Calculated properties

According to rigid-ion Morse (force field), triclinic SnGeSi2O8 (space group P1) ((001) in-plane biaxial strain of +0.5%) has a volume of 16.9 Å³/atom. At the GGA-PBE level, 4H-SiC ((11-20) in-plane biaxial strain of -1%) shows a volume of 10.4 Å³/atom. Measurements on unstrained SiC (R3m) find a volume of 10.33 Å³/atom (diffraction). At the PW91 level, α-quartz SiO2 (space group P3221) shows a volume of 13.5 Å³/atom. Experiment gives SiO2 (P3221) a volume of 12.57 Å³/atom (diffraction). At the GGA-PBEsol level, rhombohedral AgCrSeTe (space group R3m) ((0001) in-plane biaxial strain of +1.5%) shows a volume of 22.8 Å³/atom. According to GGA-PBEsol, monoclinic IrNi3Si4 (space group Pm) has a volume of 12.5 Å³/atom. According to GGA-PBE, CaIrO3 (space group Cmcm) (at 16 GPa) has a volume of 10.7 Å³/atom. When CaIrO3 (Cmcm) at ambient pressure is measured, the volume is 11.31 Å³/atom (205 K, diffraction). According to r²SCAN, trigonal Hf2WMo3N6 (space group P3m1) (+1.6% axial strain in the [0001] direction) has a volume of 10.7 Å³/atom. At the r2SCAN+rVV10 level, rock-salt InN (space group Fm-3m) shows a volume of 12.5 Å³/atom. As measured, InN (P63mc) has a volume of 15.39 Å³/atom (diffraction). At the PET-OMat-S (machine-learned potential) level, B2 NbRu (space group Pm-3m) shows a volume of 16.1 Å³/atom. In experiments on NbRu (Pm-3m), the volume is 16.14 Å³/atom (diffraction). According to GGA-PBE, cubic TiAgAl2 (space group Fm-3m) has a volume of 16.5 Å³/atom. According to GGA-PBEsol, orthorhombic InCuO (space group Aem2) (-0.5% axial strain in the [100] direction) has a volume of 16.5 Å³/atom. According to GFN1-xTB (tight binding), monoclinic W2Mo2S7Se (space group Pm) (remark: doubtful: it relaxed to a cell whose proportions differ from the given one's by over 8%) has a volume of 17.5 Å³/atom. According to PET-OMat-S (machine-learned potential), monoclinic Sn2CSi5 (space group Pm) has a volume of 20.7 Å³/atom. At the GGA-PBE level, cubic Li3Mg (space group Fm-3m) shows a volume of 20.3 Å³/atom. According to r²SCAN, trigonal InBP2 (space group P3m1) (+3% axial strain in the [0001] direction) has a volume of 18.5 Å³/atom. At the GGA-PBE level, tetragonal MgPdGa6 (space group P4/mmm) shows a volume of 19.0 Å³/atom.